We ran HSE06 on β-SbO2 [C2/c] and found that its calculated smallest direct gap is 3.503 eV. Experiment gives SbO2 (Pna21) a band gap of 3.26 eV (powder, UV-vis absorption at room temperature).